1. (010)-oriented HgZn4S3Te2 surface (Cm), 4.1 Å film: HSE06 theoretical minimum direct band gap 3.163 eV
2. BiSbSe3 (Pmn21), freestanding sheet, 2 layers: SG4 theoretical minimum direct band gap 0.904 eV
3. MgAg2TiSe4 (I-4), (100) surface, 14.8 Å film: PBEsol theoretical minimum direct band gap 0.818 eV
4. BeZnS2, (010) film, about 7 Å thick ({110} on the underlying cubic axes), with Te for the outermost S: PBEsol+D3(BJ) theoretical minimum direct band gap 2.219 eV
5. InGa3BP5 (R3m), (11-20) surface, 7.6 Å film: HISS theoretical minimum direct band gap 2.191 eV
6. NbMnIrAl (F-43m): HISS (remark: doubtful) theoretical minimum direct band gap 1.359 eV
7. Sb2SeTe2 (P-1): HISS+SOC theoretical minimum direct band gap 0.170 eV [experiment: Sb2SeTe2 (alloy, R-3m): band gap = 0.42 eV (98 K, FTIR)]
8. Zn2AlNO2 (Cmc21), (100) surface, 4.7 Å film: HSE06 theoretical minimum direct band gap 3.438 eV
9. SbSeCl (P3m1), freestanding sheet, 1 layer: HSE06+D3(BJ) theoretical minimum direct band gap 2.353 eV
10. (010)-oriented Fr4RbBr5 surface (Immm), 10.9 Å film: sX-LDA theoretical minimum direct band gap 4.504 eV
11. Cu2SiS3 (Cmc21): LDA theoretical minimum direct band gap 1.468 eV [experiment: Cu2SiS3 (Cc): band gap = 2.56 eV (powder)]
12. (11-20)-oriented LiBa2CuP2 surface (P-6m2), 6.4 Å film: HISS theoretical minimum direct band gap 1.335 eV
13. (110)-oriented Lu2Zr2O7 surface (C2/m), 5.4 Å film: HISS theoretical minimum direct band gap 5.576 eV
14. RbLiSnF6 (P312), (11-20) surface, 8.1 Å film: HSE06 theoretical minimum direct band gap 4.594 eV
15. CuGa2AsTe2, (100) film, about 10 Å thick (on the ordered crystal's own axes), with Sb for the outermost As: HISS theoretical minimum direct band gap 0.609 eV
16. (110)-oriented CuAsO4 surface (I41md), 9.0 Å film: PBEsol+U theoretical minimum direct band gap 0.504 eV